DFT results

Formula & Space group & System & Functional & Remark & Result & experiment \\
\hline
TiZrCaBaO$_6$ & F-43m & - & PBE+U & - & effective mass of electrons 0.62 m_0 & - \\
Zr$_2$CN & P4/mmm & +1.5% uniaxial strain along [100] & PET-MAD-S 1.6 (machine-learned potential) & - & min. optical phonon freq. at Γ (imag. as negative) 187.2 cm^-1 & - \\
CuNiCo$_2$ & I4/mmm & - & EAM (force field) & - & V/N 11.2 Å^3/atom & - \\
B2 YZn & Pm-3m & - & revPBE & - & electronic DOS in a window of about ±0.2 eV centered on the Fermi energy 1.108 states/eV per atom; mean magnitude of the group velocity on the Fermi surface 3.142 10⁵ m/s & - \\
SnPbTe$_2$ & P4/mmm & -0.75% uniaxial strain along [100] & vdW-DF & - & min. optical phonon freq. at Γ (imag. as negative) -54.10 cm^-1 & - \\
tetragonal IrV & - & - & revPBE & without LO-TO splitting & highest-frequency Γ mode without LO–TO splitting 232 cm^-1 & - \\
SnPb$_2$S$_2$Se & I4mm & +0.5% uniaxial strain along [100] & PBEsol & - & strain energy 0.117 meV atom⁻¹; σ$_{uniaxial}$ (tensile > 0) 0.302 GPa & - \\
zinc blende CdS & - & - & PBE+D4 & - & E$_{form}$ -0.69 eV per atom & formation enthalpy -147.6 kJ/mol (powder, 298 K, oxide melt drop solution calorimetry) \\
YKS$_2$ & R-3m & - & PBE & without LO-TO splitting & highest-frequency Γ mode without LO–TO splitting 265 cm^-1 & - \\
MgCd2PAs & P3m1 & +2.4% uniaxial strain along [11-20] & PBEsol & - & V/N 21.1 Å^3/atom & - \\
Co2FeAl & Fm-3m & on the lattice of Co2FeSi & WC & - & mean magnitude of the group velocity on the Fermi surface 5.965 10⁵ m/s; maximum site-projected spin moment 2.664 μB & CoFe0.5Al0.5 (Pm-3m): ordered moment 2.68 μB (film, 10 nm, for Fe, 300 K, XMCD sum rules) \\
potassium zinc hydride (K$_3$ZnH$_5$) & #140 & +0.75% biaxial strain in the (001) plane & PET-MAD-S 1.6 (machine-learned potential) & - & strain energy 0.202 meV atom⁻¹; mean in-plane stress (negative in compression) 0.251 GPa & - \\
CdB2ZrO6 & R-3 & - & MACE-MPA-0 (machine-learned potential) & without LO-TO splitting & highest-frequency Γ mode without LO–TO splitting 1158 cm^-1 & - \\
Co$_6$Nb$_7$ & R-3m & - & PBE & - & electronic DOS in a window of about ±0.4 eV centered on the Fermi energy 1.056 states/eV per atom & - \\
MnLi$_2$N$_2$ & P-3m1 & - & LDA (VWN) & - & magnetic moment per atom 0.59 Bohr magnetons per atom & - \\
TiSi3C4 & P3m1 & at 3 GPa & PBEsol & - & relative volume change -1.393 % & - \\
Ru$_5$GeSi$_2$ & P2/m & -1% biaxial strain in the (100) plane & PBE & - & strain energy 3.002 meV atom⁻¹; mean in-plane stress (negative in compression) -3.674 GPa & - \\
SnSe2 & P-3m1 & on the lattice of PtSe2 & PBE+D3(BJ) & - & average nearest-neighbor distance 2.651 Å; average distance from the Sn site to its 6 nearest neighbors 2.651 Å & - \\
Fe5CuO8 & R-3m & - & PBE & not the ground state; doubtful & electronic DOS in a window of about ±0.4 eV centered on the Fermi energy 1.005 states/eV per atom; spin polarization P close to the Fermi level -2.94 % & - \\
LuNbO4 & P2/c & -0.75% biaxial strain in the (001) plane & r2SCAN & - & unit cell dimension a 5.021 Å; unit-cell parameter b 5.323 Å; lattice parameter c 5.284 Å; calculated density 7.835 g/cm3; average nearest-neighbor distance 1.959 Å; shortest O–neighbor distance in the first coordination shell 1.858 Å & - \\
Mo$_2$Se$_3$Te & P3m1 & +1.2% biaxial strain in the (0001) plane & PBE+D3(BJ) & - & strain perpendicular to the (0001) plane -0.486 % & - \\
MnTe & P6$_3$/mmc & at 2 GPa & r2SCAN & - & magnetic moment per atom 0.00 Bohr magnetons per atom & - \\
CdPbSSe & P3m1 & +0.5% uniaxial strain along [11-20] & PBEsol & - & V/N 24.6 Å^3/atom & - \\
BaHg2SnSe4 & I222 & - & PW91 & doubtful: the gap is so narrow that the bands may be crossed or inverted & calculated VBM–CBM gap 0.12 eV & - \\